Computed values

1. B20 MnSi [P213], +1% biaxial strain in the (001) plane: DFT (PBE) density of states within about 0.2 eV of the Fermi energy 0.613 states/eV per atom, spin polarization near the Fermi level -51.30 %, max. atomic spin moment ms 1.025 μB [experimental value: unstrained MnSi (cubic B20, P213): ordered moment = 0.4 μB (for Mn, helimagnetic ordered state)]
2. Ru4GeSi3 [R3], +4.5% biaxial strain in the (11-20) plane, other dimensions held: PET-OMat-S (machine-learned potential) strain energy per atom 66.86 meV per atom, average in-plane normal stress (+ tensile, − compressive) 15.65 GPa
3. CrHfN₃V [P3m1], at 4.5 GPa: DFT (PBE) spin polarization near the Fermi level -4.61 %, max. atomic spin moment ms 2.365 μB
4. Cd₂MgO₄Sn [Amm2]: optB86b-vdW mh* (harmonic average over directions) 0.638 m0
5. As₂CdGe [Amm2], -1% biaxial strain in the (001) plane: DFT (PBE) longest center-to-vertex distance in the Ge coordination polyhedron 2.698 Å, relative change in the (001) interplanar spacing 1.238 %
6. AgAlPtRu₂ [I4mm], on the lattice of Ru2PtCuAl: r2SCAN meta-GGA density of states within about 0.2 eV of the Fermi energy 0.824 states/eV per atom
7. Sn2Zn3O5 [Imm2]: SevenNet-l3i5 (machine-learned potential) bulk elastic modulus 28 GPa
8. Ag₂AlGaO₄ [P3̄m1]: DFT (PBEsol) (remark: without LO-TO splitting) ω_max(Γ) 722 cm^-1
9. CaMgCuS3 [P-62c]: DFT (PBE) atomic volume 21.3 Å^3/atom
10. HfO₄Zr [Pc]: DFT (PBEsol) formation energy from the elements -3.61 eV per atom
11. ReFeAs [P-62m], at 10 GPa: MACE-MPA-0 (machine-learned potential) atomic volume 13.0 Å^3/atom
12. AlCu₆Ge [Pmm2], on the lattice of Cu6AlSn: DFT (PBEsol) computed band-gap energy 0.00 eV
13. Cd₄MgO₅ [P6₃mc]: DFT (PBEsol) volumetric mass density 5.954 g/cm3, mean nearest-neighbor separation 2.126 Å, a-axis length 3.532 Å, length of lattice vector c 28.60 Å, average nearest-neighbor distance at the 4-coordinate Cd site 2.184 Å
14. SiGe [P3m1]: PET-MAD-S 1.6 (machine-learned potential) (remark: without LO-TO splitting) ω_max(Γ) 482 cm^-1 [experimental value: Si0.5Ge0.5 (diamond-type random alloy, Fd-3m): highest zone-centre phonon = 490 cm⁻¹ (film, 300 K, Raman scattering)]
15. ZrTiSn2Te8 [P2/m]: DFT (PBEsol) density of states within about 0.4 eV of the Fermi energy 0.559 states/eV per atom
16. antifluorite Na₂Te, +1.6% uniaxial strain along [111]: PW91 strain energy per atom 0.633 meV per atom, tension-positive uniaxial stress 0.466 GPa
17. HfMn₆Sn₆ [P6/mmm], +0.75% uniaxial strain along [0001]: DFT (PBEsol) ⟨ε⊥⟩ -0.126 %
18. Al₂LaO₆Y [I4̄2m], +3% biaxial strain in the (001) plane: SevenNet-0 (machine-learned potential) atomic volume 11.2 Å^3/atom
19. HfO₈TiZr₂ [I4̄2m], +3% biaxial strain in the (100) plane, other dimensions held: DFT (PBEsol) mh* (harmonic average over directions) 1.753 m0, strain energy per atom 24.44 meV per atom, average in-plane normal stress (+ tensile, − compressive) 11.41 GPa
20. As₂PbSn [R3m]: PBE+D3(BJ) (remark: doubtful: the gap is so narrow that the bands may be crossed or inverted) computed band-gap energy 0.12 eV
21. GeSe₂Sn [R3̄m], -3% biaxial strain in the (11-20) plane: DFT (PBE) relative change in the (112̄0) interplanar spacing 2.026 %
22. MgTl2C2 [P-3m1]: rev-vdW-DF2 a-axis length 3.673 Å, length of lattice vector c 7.264 Å, volumetric mass density 8.941 g/cm3, mean nearest-neighbor separation 2.395 Å
23. S₇SeSn₃V [P3m1]: r2SCAN+rVV10 density of states within about 0.4 eV of the Fermi energy 0.190 states/eV per atom, spin polarization near the Fermi level 79.76 %, max. atomic spin moment ms 1.379 μB
24. Ba2PbSnO6 [P4/mmm]: r2SCAN meta-GGA (remark: doubtful) density of states within about 0.2 eV of the Fermi energy 0.040 states/eV per atom